Q: What does PBEsol give for Mg2CdZn3Se6 (space group P3m1)?
A: The effective mass of electrons is 0.12 m0.

Q: What does PBEsol give for double perovskite Ca2FeMoO6 (biaxial ε_∥ = -3%, (010) plane) (remark: doubtful)?
A: The mean atomic volume is 10.4 Å³/atom.
When unstrained Ca2FeMoO6 (P21/c) is measured, the volume is 11.52 Å³/atom (diffraction).

Task: estimate the LDA result for LaYCuS4 (space group I4mm) (external pressure of 15 GPa).
Answer: electronic density of states near the Fermi level (within about 0.2 eV) 0.175 states/eV per atom

Task: estimate the PBE result for BaCaTi2O6 (space group Imm2) (-3% uniaxial strain along [100]).
Answer: E(ε) − E(0) 8.310 meV atom⁻¹ and longitudinal stress in uniaxial tension (+) or compression (−) -7.023 GPa

Task: estimate the LDA result for La2FeCoSi2 (space group P-4m2) (biaxial ε_∥ = -1.5%, (001) plane).
Answer: calculated energy gap 0.00 eV

Q: What does PET-OMAD-S (machine-learned potential) give for CaMg2Bi2 (space group P-3m1)?
A: The bulk modulus K is 35 GPa.
In the lab, CaMg2Bi2 (P-3m1) shows a bulk modulus of 36 GPa (resonant ultrasound spectroscopy).

Q: What does SevenNet-l3i5 (machine-learned potential) give for KLaRu2O6 (space group P4/mmm)?
A: The bulk modulus K is 168 GPa.

Q: What does PBEsol give for Fe (space group Fm-3m) (remark: doubtful)?
A: The electronic density of states near the Fermi level (within about 0.2 eV) is 1.630 states/eV per atom and the average Fermi velocity is 3.737 10⁵ m/s.

Task: estimate the PBE+D3(BJ) result for Hf2TiS3Se3 (space group P3m1) (biaxial ε_∥ = -2.4%, (0001) plane).
Answer: E(ε) − E(0) 11.96 meV atom⁻¹ and ⟨σ_∥⟩ (tension positive) -3.631 GPa

Q: What does PBEsol give for 10H-ZnS (space group P63mc)?
A: The mean atomic volume is 19.2 Å³/atom.
Experimentally, it has a volume of 19.76 Å³/atom (10-layer polytype, diffraction).

Q: What does SevenNet-0 (machine-learned potential) give for LiY3S3TeSe (space group P-6)?
A: The mean atomic volume is 37.6 Å³/atom.

Q: What does PBEsol give for YSc2Ga3N6 (space group P3m1)?
A: The calculated direct band gap is 1.291 eV.

Q: What does PBE give for CrFePt2P2 (space group P-62m)?
A: The calculated energy gap is 0.00 eV.

Task: estimate the PBE0@PBE result for LiZnPS4 (space group I-4) (biaxial ε_∥ = -3%, (001) plane).
Answer: calculated energy gap 4.57 eV
In experiments on unstrained LiZnPS4 (I-4), the optical gap is 3.38 eV (at an unstated temperature).

Q: What does MACE-MPA-0 (machine-learned potential) give for alpha-quartz SiO2 (space group P3221) (-4.5% biaxial strain in the (0001) plane)?
A: The mean atomic volume is 12.3 Å³/atom.
In the lab, unstrained SiO2 (P3221) shows a volume of 12.56 Å³/atom (diffraction).

Q: What does PBE+D3(BJ) give for wurtzite CdTe?
A: The calculated direct band gap is 0.607 eV.
Measurements on CdTe (P63mc) find a band gap of 1.47 eV (film, UV-Vis absorption).

Q: What does GLLB-SC give for In3Ga3S2Se4 (space group Cm)?
A: The orientationally averaged effective hole mass (harmonic average) is 0.369 m0.

Q: What does PET-MAD-S 1.6 (machine-learned potential) give for Ti3V2CN4 (space group R3m)?
A: The bulk modulus K is 268 GPa.

Q: What does PBEsol give for HfNbC2 (space group P4/mmm) (ε_biax = +4.5% in the (001) plane, all other strains zero)?
A: The electronic density of states near the Fermi level (within about 0.2 eV) is 0.314 states/eV per atom, the average Fermi velocity is 6.865 10⁵ m/s, the E(ε) − E(0) is 92.56 meV atom⁻¹ and the ⟨σ_∥⟩ (tension positive) is 25.00 GPa.

Task: estimate the RPBE result for Al2NP (space group P3m1) (biaxial ε_∥ = +2.4%, (0001) plane).
Answer: calculated energy gap 0.00 eV

Q: What does PBE give for MnAu (space group Pm-3m) (lattice parameters set to MnZn values)?
A: The net magnetization is 0.00 μB per atom.

Task: estimate the HSE06@PBE result for B20 OsSi.
Answer: calculated direct band gap 0.981 eV
Experiment gives it a band gap of 0.34 eV (cubic).

Task: estimate the PBEsol result for Na2InScO4 (space group P-3m1) (remark: doubtful).
Answer: average electronic part of the relative permittivity 4.097

Task: estimate the PBEsol result for In2GaAl2P5 (space group R3m).
Answer: effective mass of electrons 0.13 m0

Task: estimate the PET-OMAD-S (machine-learned potential) result for WMo2C3 (space group P-6m2).
Answer: bulk modulus K 338 GPa

Task: estimate the PET-OMAD-S (machine-learned potential) result for YAl3O6 (space group C2/m) (biaxial ε_∥ = -2.4%, (001) plane).
Answer: mean atomic volume 11.0 Å³/atom

Task: estimate the HSEsol result for In4GaSc3N8 (space group P3m1).
Answer: calculated direct band gap 1.772 eV

Task: estimate the PET-OMat-S (machine-learned potential) result for SbGa2PAs2 (space group Imm2).
Answer: mean atomic volume 26.3 Å³/atom

Q: What does LDA give for InW3 (space group Fm-3m)?
A: The electronic density of states near the Fermi level (within about 0.2 eV) is 0.799 states/eV per atom and the average Fermi velocity is 4.076 10⁵ m/s.

Task: estimate the PBE result for ordered Zr0.5Hf0.5O2 (space group P-4m2) (uniaxial strain ∥ [110]: +3.6%) (remark: doubtful).
Answer: lowest zone-centre optic mode frequency (negative when imaginary) -56.65 cm⁻¹

Q: What does PET-OMat-S (machine-learned potential) give for HfSc2Fe (space group P4/mmm)?
A: The E_form is 0.01 eV atom⁻¹.

Q: What does TASK give for PbGeSi4 (space group Imm2)?
A: The effective mass of electrons is 0.32 m0.